Calculated properties

1. AuCu3-type YbIn3: SevenNet-0 (machine-learned potential) volume 25.7 Å³ per atom; vs experimental value: volume = 24.51 Å³/atom (diffraction)
2. ordered In0.5Ga0.5S (100) surface (space group P21/m), d_slab = 12.7 Å: r2SCAN electron affinity χ 4.03 eV
3. Zr3Ta5C8 (space group Cm), neutral vacancy on the Zr sublattice (site 3 of 3), 48-atom simulation cell: r2SCAN mean outward NN displacement Δr around the defect 0.102 Å, largest displacement of a host atom 0.114 Å
4. In6P5As (space group C2): HSE06 calculated widest gap in the density of states around E_F 1.177 eV, calculated highest occupied to lowest unoccupied eigenvalue gap 1.177 eV
5. CaZrP (space group P4/nmm), (100) surface, 10.2 Å film: r2SCAN E_vac − E_F 3.45 eV
6. La2MnIr3 (space group R-3m), Ag substituting for Ir, 1 out of 12: r2SCAN cell parameter a 5.663 Å, c 12.53 Å, avg. dopant–NN distance (12 neighbors) 3.024 Å, atomic volume change ΔΩ/Ω_0 1.156 %
7. TiTaAl2 (space group P4/mmm), Zn substituting for Al, 1 out of 16: r²SCAN+SOC substitution energy E_sub 0.53 eV
8. ordered PbS0.5Se0.5 (space group P4mm), Au substituting for Pb (next to 4 S and 2 Se), 12.5% Au-doped: rVV10 cell parameter a 4.335 Å, c 5.964 Å, avg. dopant–NN distance (6 neighbors) 2.990 Å, atomic volume change ΔΩ/Ω_0 -3.209 %
9. HfZr2 (10-11) surface (space group P6/mmm), d_slab = 10.0 Å: LDA (VWN) (remark: doubtful: it includes the strain energy of another functional's geometry) specific surface energy 2.05 J/m^2
10. PbReF6 (space group R-3), neutral Re self-interstitial, 32-site supercell, all Δμ = 0 relative to the elemental phases: r²SCAN+rVV10 (remark: doubtful) formation energy E_f 3.92 eV
11. GaSnTe (space group R-3m), sheet, 1 layer: r²SCAN+D3(BJ) electronic DOS in a window of about ±0.2 eV centered on the Fermi energy 0.041 states/eV per atom
12. Hg4Ag2Pd3 (space group Fmm2): r2SCAN mean separation ⟨d⟩ between palladium and its 12 closest neighbors 2.933 Å
13. Nb4V2C3, (10-10)-oriented slab, t_film ≈ 9 Å, surface ∥ parent {11-20}_hex, Hf replacing the outermost Nb: PBEsol mean nearest-neighbor separation 2.045 Å, height difference Δz between the highest and lowest atoms 7.809 Å, nearest-neighbour distance from a substitution site to the rest of the slab 2.150 Å
14. Ta2Nb4As3P3 (space group Cm), Mo substituting for Nb (site 1 of 4), 1 out of 12: PET-OMat-S (machine-learned potential) substitution energy E_sub 0.89 eV
15. La2NiCuGe4 (space group C2), Ga substituting for Ge (site 2 of 4), 1 out of 16: r²SCAN+rVV10+SOC (remark: doubtful: it includes the strain energy of another functional's geometry) substitution energy E_sub 0.17 eV
16. In2GaAlP4 (space group Pc): HSE06 calculated widest gap in the density of states around E_F 1.982 eV, calculated highest occupied to lowest unoccupied eigenvalue gap 1.982 eV; vs experimental value: Al0.25Ga0.25In0.5P (alloy, F-43m): band gap = 2.25 eV (disordered alloy, at direct-indirect crossover composition)